Simulation summary

* NaVWO6 (P-1): r²SCAN E_form -2.41 eV/atom
* Ni3ReO6 (R3): r2SCAN+rVV10 E_form -1.39 eV/atom
* Nb3W17 (R3m): r²SCAN G 137 GPa, tensile modulus 357 GPa
* Ca3TaSb5 (P63/mcm): r²SCAN ρ_calc 6.29 g/cm^3, decomposition energy ΔE_d (compound minus competing phases) 112 meV atom⁻¹, cohesive energy of the solid 3.67 eV/atom, density of states at the Fermi energy 0.56 per eV per atom
* MgFe2O4 (R-3m): r²SCAN E_form -2.04 eV/atom; vs measured: MgFe2O4 (alloy, Fd-3m): formation enthalpy = -1441 kJ/mol (298.15 K, assessed experimental thermochemistry)
* Se (P3121): r2SCAN+D3 E_form 0.20 eV/atom; vs measured: Se (amorphous, vitreous): formation enthalpy = 5 kJ/mol, or 0.052 eV/atom (298 K)
* gamma-CsPbI3 (Pnma): GGA-PBE ρ_calc 4.94 g/cm^3, decomposition energy ΔE_d (compound minus competing phases) -9 meV atom⁻¹, cohesive energy of the solid 2.57 eV/atom
* Rb3ScF6 (Fm-3m): GGA-PBE total magnetic moment per atom 0.00 μB/atom
* Li4TeO5 (P-1): HSE V/N 9.1 A^3/atom; vs measured: volume = 9.12 Å³/atom (diffraction)
* Mn4Be3 (P6/mmm): r²SCAN ρ_calc 5.50 g/cm^3, decomposition energy ΔE_d (compound minus competing phases) 91 meV atom⁻¹, cohesive energy of the solid 3.54 eV/atom, density of states at the Fermi energy 0.48 per eV per atom
* monoclinic SiAs (C2/m): r2SCAN+rVV10 ρ_calc 3.74 g/cm^3, decomposition energy ΔE_d (compound minus competing phases) -35 meV atom⁻¹, cohesive energy of the solid 4.05 eV/atom; vs measured: density = 3.76 g/cm³
* HfTaCo4 (P4/mmm): r²SCAN site magnetic moment (max.) 1.72 Bohr magnetons, μ_0M 0.00 T, absolute value of the spin polarization at E_F 0.0 %, energetic preference for ferromagnetism over the lowest-lying alternative ordering 0.0 meV per magnetic atom
* rock-salt LaP (Fm-3m): BEEF-vdW V/N 27.9 A^3/atom; vs measured: volume = 27.34 Å³/atom (diffraction)
* AgMnO2 (C2/m), start: r²SCAN: spin-polarised G0W0@r2SCAN energy separation from the CBM up to the lowest empty d state in one-shot GW on r2SCAN 0.00 eV
* Cs2CdI4 (P21/m): GGA-PBE total magnetic moment per atom 0.00 μB/atom
* CsAgO2 (Cmcm): r²SCAN bulk modulus K 29 GPa